compound & symmetry & case & method & remark & highest phonon wavenumber at q = 0 (without LO–TO splitting) [cm^-1] & measured \\
\hline
orthorhombic intermetallic Ti$_2$MoAl$_3$ & Cmmm & - & PET-MAD-S 1.6 (machine-learned potential) & without LO-TO splitting & 336 & - \\
BaSnN₂ & P4/nmm & constrained to the BaTiN₂ lattice & PBEsol & without LO-TO splitting & 708 & - \\
tetragonal TiSnO$_4$ (titanium tin oxide) & I-4m2 & +1.5% equibiaxial strain in (001) & r2SCAN & without LO-TO splitting & 746 & - \\
hexagonal BaCaSe$_2$ (barium calcium selenide) & P6$_3$/mmc & - & HISS & without LO-TO splitting & 249 & - \\
B2NSb & R3m & - & PBEsol & without LO-TO splitting & 1085 & - \\
RuScBa₂O₆ & Fm-3m & - & HSEsol & not the ground state; without LO-TO splitting & 804 & - \\
MgLa2SnO6 & R-3 & +1.6% uniaxial strain along [0001] & HSE06 & without LO-TO splitting & 683 & unstrained MgLa2SnO6 (P21/c): highest zone-centre phonon = 668.6 cm⁻¹ (powder, Raman) \\
rhombohedral Cu$_3$VSe$_3$Te & R3m & cell parameters taken from Cu$_3$VS$_3$Te & LDA+U & without LO-TO splitting & 363 & - \\
tetragonal MgZnSe$_2$ (magnesium zinc selenide) & P-4m2 & at p = 2 GPa & PBEsol & without LO-TO splitting & 318 & - \\
MgCu2Ga & P4/mmm & - & PBEsol & without LO-TO splitting & 302 & - \\
tetragonal plumbic oxide (PbO$_2$) & I4/m & uniaxially strained by -1.5% along [110] & HSE06 & without LO-TO splitting & 659 & unstrained PbO2 (P42/mnm): highest zone-centre phonon = 653 cm⁻¹ (Raman) \\
tetragonal ZnPbP$_2$ (zinc lead phosphide) & I-42d & +3% equibiaxial strain in (001) & PET-OMat-S+D3(BJ) (machine-learned potential) & without LO-TO splitting & 327 & - \\